Computed values

Formula & Symmetry & System & Method & Remark & Result & expt. \\
\hline
α-ZrNI & Pmmn & - & r2SCAN+rVV10 & - & dω_max/dP 8.6 cm-1/GPa; Grüneisen parameter of the highest-frequency mode 0.41; smallest Gruneisen parameter of phonon modes at 50 cm-1 and above 0.01; bulk modulus of elasticity 30 GPa & - \\
yttrium aluminum titanium oxide (YAlTiO$_5$) & Pbam & p-type carriers & HSE06+SOC & The holes are so heavy that they may hop rather than move in bands, which the calculation assumes & thermopower at 300 K for a doping level of 1e+18 cm⁻³ 761 μV K⁻¹; thermopower at 300 K for a doping level of 1e+19 cm⁻³ 563 μV K⁻¹; thermopower at 300 K for a doping level of 1e+20 cm⁻³ 366 μV K⁻¹; thermopower at 300 K for a doping level of 1e+21 cm⁻³ 174 μV K⁻¹ & - \\
gadolinium niobium oxide (Gd$_3$NbO$_7$) & P$\bar{1}$ & at 300 K & r2SCAN meta-GGA & - & 50% thermal conductivity accumulation frequency 48 cm^-1; 90% thermal conductivity accumulation frequency 244 cm^-1 & - \\
tungsten sulfoselenide (WSeS) & P$\bar{6}$m2 & - & r2SCAN+rVV10 and r2SCAN & - & maximum thickness-shear-mode (TSM) coupling coefficient k² 0.0 %; maximum effective transverse piezoelectric coefficient e$_{31}$,f 0.00 C/m2; largest energy harvesting figure of merit e$_{31}$,f²/ε 0 GPa & - \\
Ca6Ni5O15 & P21 & - & r2SCAN+U & without LO-TO splitting & highest Γ-point phonon frequency 679 cm^-1 & - \\
rhombohedral LaAlO3 & R-3c & electrons & r2SCAN+SOC & - & thermopower at 900 K for a doping level of 1e+18 cm⁻³ -659 μV K⁻¹; thermopower at 900 K for a doping level of 1e+19 cm⁻³ -461 μV K⁻¹; thermopower at 900 K for a doping level of 1e+20 cm⁻³ -267 μV K⁻¹; thermopower at 900 K for a doping level of 1e+21 cm⁻³ -101 μV K⁻¹ & - \\
strontium magnesium silicide (SrMgSi$_2$) & Pnma & - & r2SCAN meta-GGA & - & dω_max/dP 8.8 cm-1/GPa; Grüneisen parameter of the highest-frequency mode 1.14; smallest Gruneisen parameter of phonon modes at 50 cm-1 and above 0.7; bulk modulus of elasticity 57 GPa & - \\
HgB4O7 & Pmn21 & at 300 K & r2SCAN meta-GGA & - & phonon frequency below which 50% of the heat is carried for a grain size of 100 nm 290 cm^-1; phonon frequency below which 90% of the heat is carried for a grain size of 100 nm 590 cm^-1 & - \\
Al6Ge5 & R-3c & at 600 K & r2SCAN meta-GGA & - & Λ$_{median}$ of heat-carrying phonons 73 nm; median phonon group velocity (heat-carrying modes) 3.0 km/s; κ-weighted median phonon relaxation time 20 ps & - \\
Ga1 N1 O2 Zn2 & Cmc2$_1$ & at 300 K & r2SCAN meta-GGA & - & lattice thermal conductivity (κ$_l$) along [100] 33 W/m·K; κ$_L$ along b 37 W/m·K; c-axis phonon thermal conductivity k$_{ph}$ 40 W/m·K & - \\
Sr2LaPtO6 & P21/c & at 600 K & r2SCAN meta-GGA & - & phonon frequency below which 50% of the heat is carried for a grain size of 100 nm 56 cm^-1; phonon frequency below which 90% of the heat is carried for a grain size of 100 nm 157 cm^-1 & - \\
half-Heusler yttrium platinum antimonide & - & - & r2SCAN meta-GGA & - & ν of the strongest IR band 184 cm^-1; intensity of the strongest infrared line 103 km/mol; IR intensity summed over all modes 151 km/mol; highest polar LO phonon frequency 187 cm^-1 & - \\
CHKN4O & P21/c & - & HSE06 hybrid DFT & - & high-frequency dielectric constant ε$_∞$ 2.44; RI 1.56; birefringence 0.235; reflectance R (hν < E$_g$) 0.048; electronic contribution to the polarizability 7.59 Å³ per formula unit & - \\
HgCd2O3 & Imm2 & - & r2SCAN meta-GGA & without LO-TO splitting & highest Γ-point phonon frequency 457 cm^-1 & - \\
Ba2 O2 Se1 Te1 Zn2 & P3m1 & - & r2SCAN meta-GGA & - & maximum thickness-shear-mode (TSM) coupling coefficient k² 2.7 %; maximum effective transverse piezoelectric coefficient e$_{31}$,f 0.24 C/m2; largest energy harvesting figure of merit e$_{31}$,f²/ε 0.55 GPa & - \\
Ag3 P1 Se4 & I$\bar{4}$2m & - & r2SCAN meta-GGA & - & ordinary refractive index 2.981; refractive index n$_c$ (E ∥ c) 2.985 & - \\
quadruple perovskite SrCu$_3$Sn$_4$O$_{12}$ & - & - & r2SCAN meta-GGA & - & phonon cut-off frequency ν$_{max}$ 697 cm^-1; zone-center wavenumber ν$_{LO}$ of the highest longitudinal mode 692 cm^-1; ⟨ω$_{ph}$⟩ 349 cm^-1; Debye temperature θ$_D$ from the average phonon frequency 670 K; largest phonon band gap 30 cm^-1; vibrational zero-point energy 64.9 meV/atom & - \\
K5AuO2Te & P4/mmm & - & r2SCAN+rVV10 & - & specific heat c$_v$ at 298 K 0.378 J g⁻¹ K⁻¹ & - \\
ZnTiN2 & P3m1 & - & r2SCAN meta-GGA & - & highest polar LO phonon frequency 742 cm^-1 & - \\
γs-lithium iron silicate & - & at 600 K & r2SCAN+U & - & 50% thermal conductivity accumulation frequency 66 cm^-1; 90% thermal conductivity accumulation frequency 166 cm^-1 & - \\
monoclinic yttrium niobate & - & p-type carriers & HSE06+SOC & - & largest ratio of power factor to scattering time at 300 K with a thermopower of at least 100 μV/K in magnitude 9.3 ×10¹⁰ W/(m K² s) & - \\
tantalum iridium indium antimonide (Ta$_2$Ir$_2$InSb) & I$\bar{4}$2d & - & r2SCAN meta-GGA & - & elastic stiffness C11 292 GPa; elastic stiffness C12 146 GPa; elastic stiffness C13 147 GPa; elastic stiffness C33 291 GPa; elastic stiffness C44 84.9 GPa; elastic stiffness C66 85.6 GPa & - \\
lutetium nickel borocarbide (LuNi$_2$B$_2$C) & I4/mmm & - & r2SCAN meta-GGA & - & bulk resistivity at room temperature 41.0 μΩ·cm & resistivity = 47 μΩ cm (single crystal, 300 K) \\
zinc manganese oxide (ZnMn$_2$O$_6$) & P$\bar{3}$1m & - & r2SCAN+U & may be too low, without LO-TO splitting & phonon cut-off frequency ν$_{max}$ 657 cm^-1 & - \\